When Ag2GaS3 [Cc] is calculated with DFT-PBEsol, the density of states N(E) averaged over approximately E$_F$ ± 0.4 eV is 0.490 states/eV per atom, the shear modulus (VRH average) is 14.61 GPa, the E$_{Hill}$ is 41.02 GPa, the isotropic Poisson ratio (VRH) is 0.404, the longitudinal wave velocity of the polycrystalline aggregate is 4.277 km s⁻¹ and the speed of sound (shear waves, polycrystal) is 1.715 km s⁻¹.
We ran r²SCAN+rVV10 on the Tl$_2$SeBr$_6$(101) surface [I4/m] (11.8 Å thin film) (remark: doubtful: it includes the strain energy of another functional's geometry) and found that its surface formation energy is 0.14 J m⁻².
We ran TM on N incorporated on the O sublattice (4-fold site) in Ti$_2$LaKO$_6$ [C2/m] (1/18 substitution) (remark: doubtful: it includes the strain energy of another functional's geometry) and found that its energy of substitution is 5.07 eV.
When Zn$_5$AuPdMg [C2/m] is calculated with DFT-PBEsol, the atomic volume is 15.2 Å³ per atom.
When RbMgRhCl6 [P312] is calculated with SevenNet-0 (machine-learned potential), the c$_{44}$ is 6.29 GPa, the isotropic Poisson ratio (VRH) is 0.307, the longitudinal wave velocity of the polycrystalline aggregate is 3.264 km s⁻¹, the speed of sound (shear waves, polycrystal) is 1.724 km s⁻¹ and the θ$_D$ from the mean sound velocity is 187.1 K.
We ran DFT-PBEsol on the IrNb$_2$Si$_2$(100) surface [P4/mbm] (9.2 Å thin film) and found that its computed E$_{gap}$ is 0.00 eV.
When the AlAgPdHf(110) surface [F-43m] (6.8 Å thin film) is calculated with hybrid DFT (HSE06) (remark: doubtful), the density of states N(E) averaged over approximately E$_F$ ± 0.2 eV is 0.575 states/eV per atom.
We ran DFT (r2SCAN) on KRb5Br6 [Cm] and found that its formation energy per atom is -2.06 eV/atom.
When a (001)-oriented film of VScSb (film thickness ~13 Å, plane indexed on the ordered lattice, Hf replacing the outermost Sc atoms) is calculated with DFT-PBEsol, the mean NN distance is 2.720 angstrom, the vertical distance between the top and bottom atoms is 11.19 angstrom and the nearest-neighbor distance between a substituted site and the rest of the film is 2.829 angstrom.
We ran PET-OMat-S (machine-learned potential) on Ta incorporated on the W sublattice in WMg$_3$N$_4$ [Pmn2$_1$] (1/4 substitution) and found that its energy of substitution is 0.02 eV.
We ran DFT-PBEsol on Sn$_2$Sc$_3$Zr$_3$ [Fmmm] and found that its B$_0$ is 90 GPa.
We ran DFT-PBEsol on substitutional Ag (site 1 of 3) in open-framework Si (Si24) (x_Ag = 2.78%) (remark: doubtful) and found that its cell spin magnetic moment is 0.332 μB and its maximum site-projected spin moment is 0.030 μB.
We ran MACE-MPA-0+D3(BJ) (machine-learned potential) on InGeTe [R-3m] and found that its shear modulus (VRH average) is 13.76 GPa, its E$_{Hill}$ is 35.18 GPa, its c$_{11}$ is 55.64 GPa, its c$_{12}$ is 22.29 GPa, its c$_{13}$ is 11.88 GPa and its c$_{33}$ is 40.64 GPa.
When the RuWGe$_2$(110) surface [Fm-3m] (8.6 Å thin film) is calculated with r²SCAN+D3(BJ)-ATM, the density of states N(E) averaged over approximately E$_F$ ± 0.2 eV is 0.848 states/eV per atom.
In the lab, MoTe2 (P63/mmc) shows a band gap of 0.85 eV (ionic gate spectroscopy). We ran HISS on MoTe$_2$ [P-6m2] and found that its computed E$_{gap}$ is 1.32 eV.
When a neutral Cs interstitial in SnCs$_2$Cl$_6$ [P-3m1] (27-atom cell, μ$_i$ = μ$_i$(pure element)) is calculated with vdW-DF2 (remark: doubtful: it includes the strain energy of another functional's geometry), the defect formation energy is -1.52 eV.